{"compound": "monoclinic NaInO", "space_group": "No. 12", "method": "r²SCAN", "E_f [eV/atom]": -1.25}
{"compound": "trigonal NaNb6Se8", "space_group": "No. 147", "method": "r2SCAN+DMFT at 600 K with a fixed double counting, paramagnetic", "charge gap of the paramagnetic DMFT solution [eV]": 0.0, "DMFT mass renormalization": 1.09, "DMFT local moment μ_loc (instantaneous) [μB]": 1.626, "local magnetic moment at long times in dynamical mean-field theory [μB]": 0.00}
{"compound": "Cu2Al2Se3S", "space_group": "C2", "system": "(101) surface", "method": "r2SCAN+rVV10", "specific surface energy [J/m²]": 0.69}
{"compound": "rhombohedral Fe3CoGa", "space_group": "No. 166", "method": "r2SCAN+rVV10", "E_f [eV/atom]": -0.14}
{"compound": "Mn3Ni5", "space_group": "Cmmm", "method": "r²SCAN", "shear modulus G [GPa]": 95, "modulus of elasticity [GPa]": 241}
{"compound": "orthorhombic PbMnO(BO3)", "space_group": "No. 62", "method": "r2SCAN+U", "V/N [Å^3/atom]": 12.5, "observed": "volume = 12.30 Å³/atom (299 K, diffraction)"}
{"compound": "orthorhombic Al2VO5", "space_group": "No. 63", "method": "HSE", "theoretical E_gap [eV]": 2.22}
{"compound": "(102)-oriented tetragonal FeCo3Al2 surface", "space_group": "No. 123", "method": "r²SCAN", "specific surface energy [J/m²]": 2.59}
{"compound": "B33 HfNi", "method": "r²SCAN", "shear modulus G [GPa]": 35, "modulus of elasticity [GPa]": 98}
{"compound": "cubic Nb3Co2Si", "space_group": "No. 227", "method": "r²SCAN", "V/N [Å^3/atom]": 14.4}
{"compound": "Cd3AsI3", "space_group": "Pnma", "method": "r2SCAN+rVV10", "E_f [eV/atom]": -0.50}
{"compound": "shandite-type Ni3Sn2S2", "space_group": "No. 166", "method": "r²SCAN", "theoretical E_gap [eV]": 0.00, "observed": "band gap = 0 eV (metallic, no gap)"}
{"compound": "(118)-oriented tetragonal NdPt2In7 surface", "space_group": "No. 139", "method": "r2SCAN+rVV10", "specific surface energy [J/m²]": 1.14}
{"compound": "orthorhombic Cd2ZnSe2S", "space_group": "No. 36", "method": "a fit to the RPA's screening (on r2SCAN's bands)", "screening parameter [Å⁻¹]": 1.21}
{"compound": "NbFeB", "space_group": "P-62m", "method": "r²SCAN", "bulk modulus K [GPa]": 238}
{"compound": "Gd5Au2Te", "space_group": "I4/mcm", "method": "r²SCAN", "E_f [eV/atom]": -0.84}